With DFT-r2SCAN, we obtain for In2YRbCl6 [R3] a calculated widest gap near the Fermi level of 3.836 eV and a calculated gap between filled and empty levels of 3.836 eV.
With MS2, we obtain for ordered Ga0.4Al0.6P0.6Sb0.4 [Cm] a calculated widest gap near the Fermi level of 0.988 eV and a calculated gap between filled and empty levels of 0.988 eV.
Calculations on a chromium dopant on a molybdenum site (Cr_Mo) in MoW2S4Se2 [P-6m2] (sublattice concentration 1/4) with GFN1-xTB (tight binding) (remark: doubtful: it relaxed to a cell whose proportions differ from the given one's by over 8%) yield a calculated widest gap near the Fermi level of 0.852 eV and a calculated gap between filled and empty levels of 0.852 eV.
Calculations on MoCs3O3F3 [R3] with HISS yield a calculated widest gap near the Fermi level of 6.575 eV and a calculated gap between filled and empty levels of 6.575 eV.
Calculations on Ti substituting for Mg in MgO [Fm-3m] (1 in 27) with DFT-r2SCAN yield a calculated widest gap near the Fermi level of 4.923 eV and a calculated gap between filled and empty levels of 0.000 eV. In experiments on undoped MgO (Fm-3m), the band gap is 7.77 eV (reflectance).
With DFT-HSE06, we obtain for a neutral tellurium vacancy (V_Te) (site 5 of 6) in Cd6MgSeTe6 [R3m] (42-site supercell) a calculated widest gap near the Fermi level of 1.474 eV and a calculated gap between filled and empty levels of 1.474 eV.
With DFT (LDA), we obtain for orthorhombic MgGeN2 [Pna21] a calculated widest gap near the Fermi level of 2.857 eV and a calculated gap between filled and empty levels of 2.857 eV. Experimentally, MgGeN2 (Pna21) has a band gap of 4.28 eV (film, optical transmittance).
Calculations on W3S4Te2 [Cm] with HSE06+D3(BJ) yield a calculated widest gap near the Fermi level of 1.302 eV and a calculated gap between filled and empty levels of 1.302 eV.
With DFT-HSE06, we obtain for a tin dopant on a silicon site (Sn_Si) in chalcopyrite ZnSiP2 [I-42d] (25% Sn substitution) a calculated widest gap near the Fermi level of 2.000 eV and a calculated gap between filled and empty levels of 2.000 eV. In experiments on undoped ZnSiP2 (chalcopyrite, I-42d), the band gap is 2.1 eV.
Calculations on tetragonal TiBaO3 [P4mm] with DFT-HSE06 yield a calculated widest gap near the Fermi level of 3.284 eV and a calculated gap between filled and empty levels of 3.284 eV. Experimentally, it has a band gap of 3.3 eV (tetragonal).
With DFT-r2SCAN, we obtain for Ga2AgLiSe4 [I-4] a calculated widest gap near the Fermi level of 1.782 eV and a calculated gap between filled and empty levels of 1.782 eV. In experiments on Li0.5Ag0.5GaSe2 (alloy, I-42d), the band gap is 2.2 eV.
Calculations on a scandium dopant on a bismuth site (Sc_Bi) in rhombohedral Bi2Se3 [R-3m] (sublattice concentration 1/14) with RS-DDH yield a calculated widest gap near the Fermi level of 0.997 eV and a calculated gap between filled and empty levels of 0.997 eV. When undoped Bi2Se3 (quintuple-layer structure, R-3m) is measured, the band gap is 0.3 eV (ARPES).